La₄NbAs₂Te (P2/m, #10) by r2SCAN+SOC -> electronic DOS in a window of about ±0.2 eV centered on the Fermi energy 0.939 states/eV per atom
Al₂SSe₂ (I4₁md, #109) by MGGAC -> calculated direct gap E_g,dir 3.751 eV
NbSn2Se6 (C2/m), at 1.5 GPa by TM -> electronic DOS in a window of about ±0.2 eV centered on the Fermi energy 0.230 states/eV per atom
Ni2Cu3In5 (P3m1) by PBEsol+DMFT -> calculated bandgap 0.00 eV
Ni₃Ga (I4/mmm, #139) by PBEsol -> density 9.221 g/cm^3, average nearest-neighbor distance 2.472 Å, a-axis length 3.632 Å, cell parameter along the c axis 6.710 Å, average of the 14 shortest interatomic distances from the Ni site 2.626 Å
GaAlN2 (C2/m) by HSE06 -> calculated direct gap E_g,dir 1.402 eV
wurtzite beryllium oxide (P6₃mc, #186), under +5.4% shear between [112̄0] and [11̄00] by WC -> calculated bandgap 7.16 eV; vs measured: unstrained BeO (P63mc): band gap 10.5 eV
ZrPt₅Ag₂ (I4/mmm, #139) by WC -> electronic DOS in a window of about ±0.2 eV centered on the Fermi energy 0.628 states/eV per atom
Zr3Ni4Ge4 (Immm), +2.4% biaxial strain in the (001) plane by PBEsol+DMFT -> calculated bandgap 0.00 eV
Lu3TiSn2N2 (P3m1) by LDA -> electronic DOS in a window of about ±0.2 eV centered on the Fermi energy 0.426 states/eV per atom
Sr₂NiCuAs₂ (P6̄m2, #187) by MACE-MPA-0 (machine-learned potential) (remark: without LO-TO splitting) -> maximum zone-center phonon frequency (no LO-TO splitting) 207 cm^-1
TeAsI (P2₁/m, #11), ε_biax = +2.4% in the (100) plane by GLLB-SC -> hole effective mass m_h* harmonically averaged over directions 0.915 m_0
Ti₂MnFe (Pm3̄m, #221) by PET-OMat-S (machine-learned potential) -> volume per atom 13.1 A^3/atom
MnPt7 (Cmmm), +1.5% biaxial strain in the (001) plane, other dimensions held by mBEEF -> electronic DOS in a window of about ±0.2 eV centered on the Fermi energy 1.052 states/eV per atom, DOS spin polarization near E_F 11.36 %, maximum spin magnetic moment on a single atom 4.144 μ_B
Li2CaAsP (I4mm), on the lattice of Li2BaAsP by PBEsol -> electronic DOS in a window of about ±0.2 eV centered on the Fermi energy 0.160 states/eV per atom
Zr₂TaNi₄Si₄ (Imm2, #44) by WC -> calculated bandgap 0.00 eV
β-ZrSi (Cmcm), -2% uniaxial strain along [001] by PET-OMat-S (machine-learned potential) -> volume per atom 17.6 A^3/atom; vs measured: unstrained ZrSi (Cmcm): volume 17.49 Å³/atom (diffraction)
YSc₂Al₂N₅ (C2/m, #12), ε_biax = +0.5% in the (001) plane by PBEsol -> calculated direct gap E_g,dir 1.083 eV
C₁₂H₁₀Cl₂HgN₂O₄ (P1̄, #2), ε_biax = -3% in the (001) plane by HSE06+D3 -> volume per atom 10.9 A^3/atom; vs measured: unstrained C12H10Cl2HgN2O4 (P-1): volume 11.63 Å³/atom (298 K, diffraction)
Ag₅Li₃ (P4/mmm, #123) by r2SCAN -> electronic DOS in a window of about ±0.2 eV centered on the Fermi energy 0.325 states/eV per atom
HfZrNbSb (I4/mmm, #139) by PBEsol -> formation enthalpy -0.40 eV per atom
RbCaSbBr₆ (P3̄1c, #163) by AM05 -> formation enthalpy -1.55 eV per atom
MoNi3 (Pmmn), +0.8% biaxial strain in the (001) plane by r2SCAN -> volume per atom 11.7 A^3/atom; vs measured: unstrained MoNi3 (Pmmn): volume 11.90 Å³/atom (diffraction)
NbAg (P4/mmm, #123) by RPA@r2SCAN -> formation enthalpy 0.31 eV per atom
Pu₄BiAs₃ (Pm3̄m, #221) by PBEsol (remark: doubtful) -> electronic DOS in a window of about ±0.2 eV centered on the Fermi energy 3.835 states/eV per atom
Cu₂InAlO₄ (P2/m, #10), pressure: 4.5 GPa by PBEsol -> d_max from O to its first coordination shell 2.168 Å, ΔV/V_0 -2.844 %
Li2HgSiSSe3 (Cm), Cm order with 50% unlike pairs by HSE06 -> volume per atom 23.5 A^3/atom
NiMo₂Si₂ (C2/m, #12), [001] axis strained uniaxially by +2% by OFR2 -> electronic DOS in a window of about ±0.2 eV centered on the Fermi energy 0.471 states/eV per atom
Ni₃GeSe₄ (Amm2, #38) by PBEsol -> electronic DOS in a window of about ±0.4 eV centered on the Fermi energy 0.784 states/eV per atom, E − E(I4̄2m ordering) 25.01 meV atom⁻¹
AuMg₅Ga₄ (R3̄m, #166) by PET-MAD-S 1.6 (machine-learned potential) -> min. optical phonon freq. at Γ (imag. as negative) 32.35 cm^-1
Nb₂Co₃Cu (R3̄m, #166), ε_biax = -2% in the (101̄0) plane by PBEsol -> electronic DOS in a window of about ±0.2 eV centered on the Fermi energy 1.279 states/eV per atom, strain energy E_s 14.28 meV atom⁻¹, average in-plane normal stress (+ tensile, − compressive) -9.485 GPa
TaWIr₆ (P6̄m2, #187) by r2SCAN -> volume per atom 14.7 A^3/atom